Calculated properties

| compound | symmetry | case | theory | mean atomic volume [Å³ per atom] | experiment |
|---|---|---|---|---|---|
| orthorhombic Ga4 Sr1 | Fmmm, no. 69 | - | PBE | 22.1 | Ga4 Sr1 (I4/mmm): volume 21.22 Å³/atom (120 K, diffraction) |
| hexagonal NiSe | P63/mmc | - | r²SCAN | 15.2 | volume 15.55 Å³/atom (diffraction) |
| cubic nickel disilicide | Fm-3m, no. 225 | 4 GPa | PBE | 13.1 | NiSi2 (Fm-3m) at ambient pressure: volume 13.17 Å³/atom (diffraction) |
| tetragonal Cd1 Pb1 S2 | P-4m2, no. 115 | - | MS2 | 30.0 | - |
| B11 TiAg | P4/nmm | - | PBE | 17.5 | TiAg (P4/mmm): volume 17.17 Å³/atom (diffraction) |
| wurtzite gallium mononitride | P63mc, no. 186 | - | PBE | 11.8 | volume 11.52 Å³/atom (diffraction) |
| cadmoselite (cadmium(II) selenide) | - | - | bond-order (force field) | 27.6 | volume 28.05 Å³/atom (diffraction) |
| tetragonal Ge1 O4 Sn1 | I41/a, no. 88 | - | PET-OMAD-S (machine-learned potential) | 10.4 | - |
| InAl3As4 | R3m | - | LDA | 23.6 | - |
| rhombohedral indium oxide fluoride | R-3m, no. 166 | - | PBEsol | 11.8 | InOF (Fddd): volume 12.48 Å³/atom (diffraction) |
| face-centered cubic elemental rhodium | - | 5 GPa | GFN1-xTB (tight binding) | 13.9 | Rh (Fm-3m) at ambient pressure: volume 13.75 Å³/atom (diffraction) |
| alpha-titanium | - | 3 GPa | MEAM (force field) | 16.9 | Ti (P63/mmc) at ambient pressure: volume 17.66 Å³/atom (diffraction) |
| maldonite (Au2Bi) | - | - | r2SCAN+D3(BJ) | 21.2 | volume 20.87 Å³/atom (diffraction) |
| CsCl-type RhMg | Pm-3m | - | PBE | 15.7 | volume 14.88 Å³/atom (diffraction) |
| Ti2ZrC3 | P-3m1 | - | PET-MAD-S 1.6 (machine-learned potential) | 11.2 | - |
| LaAu | Cmcm | - | PBEsol | 26.6 | - |